DFT results

According to r²SCAN+D3(BJ), Sb2Si3S9 (P63/m) (+1% biaxial strain in the (0001) plane) has a lattice parameter a of 8.493 Å, a lattice constant c of 11.58 Å, a crystallographic density D_x of 2.830 g/cm3, a mean nearest-neighbour (NN) spacing of 2.169 Å, a minimum first-shell coordination distance d_min of Sb of 2.484 Å and a first-shell Sb bond distance (max.) of 2.484 Å. According to PBE+U, barium chromium vanadium oxide (Ba5Cr2V3O14) (P1) has a lattice parameter a of 5.831 Å, a b-axis length of 5.847 Å and a lattice constant c of 12.14 Å. According to HSE06 hybrid DFT, TaSrNO2 (Ima2) ((001) in-plane biaxial strain of -4.5%) has a lattice parameter a of 5.453 Å, a b-axis length of 5.478 Å, a lattice constant c of 8.494 Å, a crystallographic density D_x of 8.234 g/cm3, a mean nearest-neighbour (NN) spacing of 2.045 Å and a minimum first-shell coordination distance d_min of Sr of 2.479 Å. At the r²SCAN+rVV10 level, Sn4HfSe7Te3 (P3m1) shows a lattice parameter a of 3.890 Å, a lattice constant c of 32.13 Å, a crystallographic density D_x of 6.266 g/cm3 and a mean nearest-neighbour (NN) spacing of 2.762 Å. According to rev-vdW-DF2, cobalt nickel chloride (CoNiCl6) (P-31m) has a lattice parameter a of 5.883 Å, a lattice constant c of 5.640 Å, a crystallographic density D_x of 3.244 g/cm3, a mean nearest-neighbour (NN) spacing of 2.244 Å, a minimum first-shell coordination distance d_min of Co of 2.238 Å and a first-shell Co bond distance (max.) of 2.238 Å. At the r2SCAN meta-GGA level, TaTiRu2 (Pmma) (+0.5% biaxial strain in the (010) plane) shows a lattice parameter a of 4.440 Å, a b-axis length of 4.392 Å, a lattice constant c of 6.351 Å, a crystallographic density D_x of 11.55 g/cm3, a mean nearest-neighbour (NN) spacing of 2.583 Å and a minimum first-shell coordination distance d_min of Ta of 2.592 Å. At the r²SCAN+D3(BJ) level, C28H18N2O2 (P2_1/c) shows a lattice parameter a of 21.09 Å, a lattice constant c of 6.395 Å, a crystallographic density D_x of 1.497 g/cm3, a mean nearest-neighbour (NN) spacing of 1.149 Å, a conventional unit cell angle β of 92.02 degrees and a minimum first-shell coordination distance d_min of H of 1.012 Å. Experiment gives it a = 21.28, b = 7.011, c = 6.54 Å (single crystal, 271 K, single-crystal X-ray diffraction, on the paper's own axes). At the r2SCAN meta-GGA level, the V-W-Mo compound V2W2Mo3 (C2/m) shows a lattice parameter a of 9.332 Å, a b-axis length of 4.410 Å, a lattice constant c of 5.152 Å, a crystallographic density D_x of 11.92 g/cm3, a mean nearest-neighbour (NN) spacing of 2.674 Å and a conventional unit cell angle β of 95.60 degrees.